DFT results

Q: What does DD-RSH-CAM give for trigonal CaCsSbCl6 (space group P312)?
A: The calculated smallest direct gap is 6.111 eV.

Task: estimate the TASK result for cubic Zn3MgTe4 (space group P-43m) (biaxially strained by -3% in the (110) plane).
Answer: calculated smallest direct gap 2.579 eV
Experiment gives unstrained Zn3MgTe4 (alloy, F-43m) a band gap of 2.4 eV (UV-vis-NIR transmittance).

Task: estimate the GW (G0W0@r²SCAN) result for monoclinic Zr4HfS10 (space group C2/m).
Answer: calculated smallest direct gap 2.024 eV

Q: What does HSE06 give for HgZn4SSe4 (space group I-4m2)?
A: The calculated smallest direct gap is 1.637 eV.

Task: estimate the rVV10 result for monoclinic SbSBr (space group C2/m) (pressure: 4 GPa).
Answer: calculated smallest direct gap 1.328 eV
Experiment gives SbSBr (Pnma) at ambient pressure a band gap of 2.2 eV.

Q: What does M06-2X give for tetragonal GaCuBe2Se4 (space group I-42m)?
A: The calculated smallest direct gap is 5.525 eV.

Q: What does r²SCAN50 give for monoclinic AlYPAs (space group Cc) (remark: doubtful)?
A: The calculated smallest direct gap is 2.391 eV.

Q: What does evGW@r²SCAN give for orthorhombic GeH3Cl (space group Cmc21) (pressure: 3 GPa)?
A: The calculated smallest direct gap is 8.293 eV.

Task: estimate the HSE06 result for trigonal Ag2PbS2 (space group P-3m1).
Answer: calculated smallest direct gap 1.148 eV

Task: estimate the DD-r²SCANH result for rhombohedral CsBr (space group R3m).
Answer: calculated smallest direct gap 7.148 eV
In the lab, CsBr (Pm-3m) shows a band gap of 7.3 eV.

Q: What does mBEEF give for trigonal B4P2AsSb (space group P3m1)?
A: The calculated smallest direct gap is 1.612 eV.

Task: estimate the PBEsol result for tetragonal Al3NAs2 (space group I-4m2) (biaxially strained by +1.5% in the (001) plane).
Answer: calculated smallest direct gap 0.471 eV

Q: What does MS2 give for tetragonal Zn2MgBeS4 (space group P-42m) (biaxially strained by -1.5% in the (100) plane)?
A: The calculated smallest direct gap is 3.402 eV.

Q: What does r²SCAN+rVV10 give for In3Al2NP4 (space group Imm2)?
A: The calculated smallest direct gap is 0.522 eV.

Task: estimate the LDA result for CaIn2O4 (space group Fd-3m) (-3.6% biaxial strain in the (001) plane).
Answer: calculated smallest direct gap 1.988 eV
Measurements on unstrained CaIn2O4 (orthorhombic, Pnma) find a band gap of 3.88 eV (powder, diffuse reflectance).

Q: What does HSE06 give for tetragonal RbCsTe (space group P4/nmm) (biaxially strained by +3% in the (001) plane)?
A: The calculated smallest direct gap is 2.593 eV.

Q: What does HSE06 give for orthorhombic Al5GaAs6 (space group C222)?
A: The calculated smallest direct gap is 2.118 eV.

Q: What does HSE06 give for orthorhombic tridymite (SiO2) (space group C2221) (biaxially strained by +0.5% in the (001) plane)?
A: The calculated smallest direct gap is 7.379 eV.
Measurements on unstrained SiO2 (P42/mnm) find an optical gap of 8.75 eV (single crystal, 290 K, optical absorption threshold).

Q: What does rVV10 give for monoclinic ZnNaRbS2 (space group C2/c)?
A: The calculated smallest direct gap is 2.120 eV.

Q: What does HSE06 give for monoclinic Ga2CaO4 (space group P21)?
A: The calculated smallest direct gap is 4.803 eV, the shear modulus (Hill average) is 40.08 GPa, the Young's modulus (Hill average) is 100.7 GPa, the Poisson's ratio (Hill average) is 0.256, the longitudinal speed of sound in a polycrystal is 5.399 km/s and the transverse speed of sound in a polycrystal is 3.092 km/s.

Q: What does rSCAN give for orthorhombic InAgSTe (space group I212121)?
A: The calculated smallest direct gap is 0.652 eV.

Task: estimate the MVS result for orthorhombic SnTiO4 (space group Cmmm) (at the lattice parameters of HfSnO4).
Answer: calculated smallest direct gap 1.923 eV

Task: estimate the rev-vdW-DF2 result for monoclinic AlBN2 (space group Cm) (+1% biaxial (010) strain at constant perpendicular cell length).
Answer: calculated smallest direct gap 2.790 eV

Q: What does DD-r²SCANH+SOC give for tetragonal Hf3Ba4O10 (space group I4/mmm) (+2.25% [100]/[001] shear strain)?
A: The calculated smallest direct gap is 6.203 eV.

Task: estimate the HSE06 result for Cd2ZnSeTe2 (space group I-4m2) (+3.6% shear strain between [001] and [100]).
Answer: calculated smallest direct gap 1.427 eV, energy relative to the unstrained cell 3.076 meV/atom and shear stress 0.881 GPa

Q: What does DD-r²SCANH give for orthorhombic ScSbS2F2 (space group Pmn21)?
A: The calculated smallest direct gap is 4.382 eV.

Task: estimate the RS-DDH result for orthorhombic Zn3Cd2S2Se3 (space group Imm2) (biaxially strained by +1.5% in the (001) plane).
Answer: calculated smallest direct gap 2.116 eV

Q: What does LMBJ give for NaLiCdTiO4 (space group I-4)?
A: The calculated smallest direct gap is 5.800 eV.

Task: estimate the HSE06 result for monoclinic MgGeN2 (space group Cm).
Answer: calculated smallest direct gap 2.808 eV
When MgGeN2 (Pna21) is measured, the band gap is 4.28 eV (film, optical transmittance).

Task: estimate the HSE12 result for Na2PbCdCl6 (space group R3).
Answer: calculated smallest direct gap 5.153 eV

Q: What does HSE12 give for In3Ga3AlAs7 (space group R3m) (on the lattice of In3Ga3AlP7)?
A: The calculated smallest direct gap is 1.617 eV.

Task: estimate the DD-RSH-CAM result for orthorhombic perovskite NbKO3 (biaxially strained by +2.4% in the (001) plane).
Answer: calculated smallest direct gap 5.305 eV